Simulation summary

Crystal & Symmetry & System & Method & Remark & Result & expt. \\
\hline
ordered Hf$_{0.5}$Zr$_{0.5}$Se$_2$ & - & 2D sheet, +2% biaxial strain in its plane & HSE06@PBE & - & theoretical bandgap energy 1.46 eV & - \\
B1 AlN & - & - & PBEsol & doubtful: it includes the strain energy of another functional's geometry & energy relative to wurtzite 102.5 meV per atom & - \\
HfZr2TaO8 & C222 & - & PBEsol & - & V/N 13.8 A^3/atom & - \\
GaVO$_4$ & Cmmm & on the lattice of AlVO4 & PBE & - & reciprocal of the direction-averaged inverse hole effective mass 1.710 m0 & - \\
cubic Ag$_2$O & - & +3.6% shear strain between [001] and [110] & r2SCAN0+D4 & doubtful: the step to a band edge, which was taken from another method's bands, may not hold here & theoretical bandgap energy 2.09 eV & unstrained Ag2O (Pn-3m): band gap = 1.2 eV \\
NaBrF & I4/mmm & - & PET-MAD-S 1.6+D3(BJ) (machine-learned potential) & - & formation enthalpy -1.98 eV atom⁻¹ & - \\
Mn2PCl & P4mm & - & rev-vdW-DF2 & - & max. atomic spin moment m$_s$ 3.338 μ_B & - \\
TaRu$_3$ & Pm$\bar{3}$m & +0.5% uniaxial strain along [110] & r²SCAN & - & density of states within about 0.2 eV of the Fermi energy 1.061 states/eV per atom; avg. Fermi velocity v$_F$ 5.042 10⁵ m/s & - \\
BaSc$_2$NbO$_6$ & R32 & - & PBE & - & V/N 13.7 A^3/atom & - \\
Ti4FeIr2Ni & R-3m & - & PBEsol & - & V/N 13.8 A^3/atom & - \\
ThGa & R$\bar{3}$m & - & PBEsol & - & density of states within about 0.2 eV of the Fermi energy 0.787 states/eV per atom; avg. Fermi velocity v$_F$ 5.200 10⁵ m/s; energy per atom referenced to the Pnma structure 317.6 meV per atom & - \\
ordered W$_{0.5}$Mo$_{0.5}$Se$_2$ & P$\bar{6}$m2 & +2.4% biaxial strain in the (0001) plane, other dimensions held & GW (G0W0@PBE) & doubtful & theoretical bandgap energy 0.82 eV & W0.5Mo0.5Se2 (monolayer, P63/mmc): optical gap = 1.63 eV (monolayer, 12 K, photoluminescence) \\
LiC & Immm & -0.75% biaxial strain in the (100) plane & GW (G0W0@PBEsol) & - & theoretical bandgap energy 5.40 eV & - \\
LaPd2 & P6/mmm & +1% biaxial strain in the (0001) plane & PET-OMat-S (machine-learned potential) & - & total energy per atom referenced to zero strain 2.073 meV per atom; half-trace of the in-plane stress tensor (compression negative) 1.427 GPa & - \\
Pb$_2$SnSe$_2$Te & Imm2 & - & PET-MAD-S 1.6 (machine-learned potential) & - & V/N 30.8 A^3/atom & - \\
ordered Si$_{0.25}$Ge$_{1.75}$Mo & Pm & -0.5% biaxial strain in the (001) plane & r²SCAN & - & theoretical bandgap energy 0.00 eV & - \\
ordered Cd$_{0.5}$Zn$_{0.5}$S & P3m1 & -3% biaxial strain in the (11-20) plane, other dimensions held & r²SCAN & - & theoretical min. direct gap 2.102 eV & - \\
Li$_5$AgCl$_6$ & P$\bar{3}$m1 & -1.5% uniaxial strain along [1-100] & PBEsol & - & total energy per atom referenced to zero strain 0.612 meV per atom; stress along the uniaxial loading direction (positive for tension) -0.753 GPa & - \\
BaPbSn2O6 & Pmm2 & - & PBE & - & V/N 14.5 A^3/atom & - \\
GeSi$_2$ & Cm & - & PBEsol & - & lattice parameter along the a axis 20.22 Å; cell length b 3.895 Å; c 6.739 Å; ρ$_{calc}$ 3.419 g/cm^3; mean distance to the closest neighbouring atom 2.370 Å; lattice angle β of the conventional cell 109.4 ° & - \\
IrO$_2$ & P4$_2$/mnm & +1% biaxial strain in the (110) plane & PBE & - & relative change in the (110) interplanar spacing -0.513 % & - \\
ordered Sn$_{0.25}$Si$_{0.75}$O$_2$ & R3m & - & PBE+D3(BJ) & - & theoretical bandgap energy 3.23 eV & - \\
Hg5S2Se2Te & I-4m2 & on the lattice of Cd5S2Se2Te & SCAN & - & theoretical bandgap energy 0.00 eV & - \\
4H-ZnS & P6$_3$mc & - & LDA & - & softest optical mode frequency at q = 0 (negative if unstable) 53.37 cm⁻¹ & - \\
H$_2$O & P4$_2$nm & - & SevenNet-l3i5+D3(BJ) (machine-learned potential) & - & V/N 6.2 A^3/atom & H2O (R-3): volume = 8.32 Å³/atom (diffraction) \\
Na$_2$CoAlO$_4$ & C2/m & - & PET-MAD-S 1.6 (machine-learned potential) & without LO-TO splitting & highest phonon wavenumber at q = 0 (without LO–TO splitting) 617 cm⁻¹ & - \\
SmHfSi & I4/mmm & at 2 GPa & MACE-MPA-0 (machine-learned potential) & - & V/N 22.5 A^3/atom & - \\
Na$_5$LiS$_6$ & Amm2 & at 2 GPa & r²SCAN & - & V/N 20.2 A^3/atom & - \\
B6N5P & Cm & +1.2% biaxial strain in the (001) plane & GFN1-xTB (tight binding) & - & theoretical min. direct gap 4.345 eV & - \\
SnGe11 & P3m1 & - & r²SCAN & - & elastic stiffness c44 40.02 GPa; polycrystalline Poisson's ratio ν (Hill average) 0.207; empirical Vickers hardness estimate 7.269 GPa; longitudinal sound speed in the polycrystalline material 4.946 km/s; transverse elastic wave velocity in the polycrystal 3.005 km/s; Debye temperature Θ$_D$ from the average sound velocity 343.6 K & - \\
Al1 Bi1 Fe2 O6 & No. 146 & - & revTPSS & - & magnetic moment per atom 0.00 μB/atom & - \\
ordered Hg$_{0.5}$Zn$_{0.5}$S & P3m1 & - & PBEsol & - & theoretical min. direct gap 0.386 eV & - \\